Within r2SCAN meta-GGA, SrCo7Pd24 in Pm-3m (remark: the magnetic order is undecided) is found to have a magnetic moment per atom of 0.53 μB per atom.
Mn<sub>5</sub>Co<sub>3</sub> in No. 65 was studied in r²SCAN+rVV10, where its density equals 7.76 g/cc, its energy relative to the most stable decomposition products equals 51 meV/atom, its atomisation energy per atom equals 4.21 eV/atom and its D(E<sub>F</sub>) equals 0.25 per eV per atom.
Sc2AsSe in R-3m was studied in r2SCAN meta-GGA, where its density equals 4.93 g/cc, its energy relative to the most stable decomposition products equals 9 meV/atom, its atomisation energy per atom equals 5.12 eV/atom and its D(E<sub>F</sub>) equals 0.42 per eV per atom.
ScInTe<sub>3</sub> in No. 36 was studied in HSE06 hybrid DFT, where its computed minimum direct energy gap equals 1.21 eV.
Ti<sub>2</sub>SnO<sub>6</sub> in No. 162 was studied in r2SCAN meta-GGA, where its bulk modulus B equals 222 GPa.
Within HSE06 hybrid DFT, CsUSbO6 in Imma is found to have a computed minimum direct energy gap of 3.30 eV.
Within r2SCAN meta-GGA, Ca<sub>2</sub>Al<sub>3</sub>Si in No. 191 is found to have an elastic shear modulus of 38 GPa and a Young's modulus of 91 GPa.
Within r²SCAN+rVV10, Mg<sub>2</sub>ZnO<sub>3</sub> in No. 164 is found to have a volume per atom of 9.4 Å^3/atom.
Within r2SCAN meta-GGA, a (20-1)-oriented surface of La<sub>16</sub>CoO<sub>16</sub>Se<sub>3</sub>S<sub>8</sub> in No. 8 (remark: may be polar) is found to have a γ<sub>surf</sub> of 0.72 J m-2.
Within r²SCAN+rVV10, a (20-1)-oriented surface of Al<sub>3</sub>AsTe<sub>3</sub> in No. 8 (remark: may be polar) is found to have a γ<sub>surf</sub> of 0.60 J m-2.
ordered Cd<sub>0.5</sub>Zn<sub>0.5</sub>S in No. 115 was studied in r2SCAN meta-GGA, where its donor level depth E<sub>C</sub> − E<sub>D</sub> (hydrogenic model) equals 32.4 meV, its donor Bohr radius equals 24.7 angstrom and its ε<sub>static</sub> (point-charge screening) equals 9.0.
Measurements on Ti3Al (P63/mmc) find a bulk modulus of 113 GPa. Ti3Al in P63/mmc was studied in DFT (PBEsol), where its bulk modulus B equals 122 GPa.
NaSbBr<sub>4</sub> in No. 13 was studied in HSE06 hybrid DFT, where its computed minimum direct energy gap equals 3.30 eV and its computed SOC-corrected band gap equals 3.01 eV.
Within r²SCAN+rVV10, Sc5Ni4Ge6 in Immm is found to have a magnetic moment per atom of 0.00 μB per atom.
Within r²SCANh, Mg<sub>16</sub>ZrTi<sub>7</sub>O<sub>32</sub> in No. 5 is found to have a computed bandgap energy of 4.96 eV.
Within r2SCAN meta-GGA, Cu2ZnSiS4 in Pmn21 (remark: no self-trapped carrier was found) is found to have an E<sub>ST</sub>(h⁺) of 0.00 eV.